Calculated properties

r2SCAN run on Pd13Ga5 [#12] finished: compression modulus = 169 GPa
r2SCAN run on La3RuAl3Sn2 [#189] finished: compression modulus = 68 GPa
r2SCAN run on Sr2Rh3ZnGa4 [#115] finished: compression modulus = 93 GPa
r2SCAN run on Y3Ni6Ga2 [Im-3m] finished: compression modulus = 112 GPa
r2SCAN run on YCu4Ga [#216] finished: compression modulus = 120 GPa
r2SCAN run on Cr2MnC [#63] finished: compression modulus = 149 GPa
r2SCAN+U run on BaMoF5 [#15] finished: compression modulus = 55 GPa
r2SCAN run on Sc3NiAl3Sn2 [P-62m] finished: compression modulus = 89 GPa
r2SCAN run on RbSm2CuS4 [#63] finished: compression modulus = 55 GPa
r2SCAN run on EuNi6S8 [#148] finished: compression modulus = 64 GPa
r2SCAN+rVV10 run on Sc2BiTe [#166] finished: compression modulus = 67 GPa
r2SCAN run on Hf3ZrRh2 [P4mm] finished: compression modulus = 152 GPa
r2SCAN run on YNiC2 [#38] finished: compression modulus = 166 GPa
r2SCAN run on ScCu5 [#216] finished: compression modulus = 136 GPa
r2SCAN run on Sc4Mn3Al16 [#123] finished: compression modulus = 89 GPa
r2SCAN+rVV10 run on CaAg2F6 [#2] finished: compression modulus = 71 GPa
r2SCAN run on Y5Rh4Pd [#123] finished: compression modulus = 112 GPa
r2SCAN run on calcium tellurate (CaTeO4) [#60] finished: compression modulus = 95 GPa
r2SCAN run on La2CoAl4Ge2 [#139] finished: compression modulus = 83 GPa
r2SCAN run on Ni4AlSi3 [R3] finished: compression modulus = 199 GPa
r2SCAN run on anatase-type SnO2 [I41/amd] finished: compression modulus = 166 GPa [expt.: SnO2 (P42/mnm): bulk modulus 203 GPa (polycrystal, ultrasonic)]
r2SCAN run on Cu2MnAlSe4 [#121] finished: compression modulus = 66 GPa
r2SCAN run on Zr5TaSb2 [I4/mcm] finished: compression modulus = 109 GPa
r2SCAN+rVV10 run on C14H15ClO2S [#2] finished: compression modulus = 13 GPa
r2SCAN run on BaSr6Ir [C2/c] finished: compression modulus = 12 GPa
r2SCAN run on Zr5Zn [#12] finished: compression modulus = 94 GPa
r2SCAN run on cadmium metagermanate (CdGeO3) [#15] finished: compression modulus = 108 GPa
r2SCAN+rVV10 run on sodium tetraiodoaluminate (NaAlI4) [#62] finished: compression modulus = 11 GPa
r2SCAN+U run on Sr3MnSb2O9 [P-3m1] finished: compression modulus = 147 GPa
r2SCAN+rVV10 run on C8H6O2N2S4 [#2] finished: compression modulus = 14 GPa
r2SCAN run on Ti4VGa3 [#139] finished: compression modulus = 137 GPa
r2SCAN run on W2As3 [#12] finished: compression modulus = 144 GPa